Simulation summary

Compound  Space group  System  experiment  Method  Result
C  Fd-3m  +2.25% shear strain between [001] and [110]  unstrained C (Fd-3m): electronic permittivity 5.7; unstrained C (diamond cubic, Fd-3m): refractive index 2.382 (single crystal, at 1650 nm, spectroscopic ellipsometry)  LDA  lowest optical phonon at the zone centre (negative if imaginary) 1294 cm⁻¹; mean electronic relative permittivity 5.774; long-wavelength refractive index (mean over directions) 2.403
CsO4Br  F-43m  -  -  SevenNet-l3i5 (machine-learned potential)  bulk modulus 9 GPa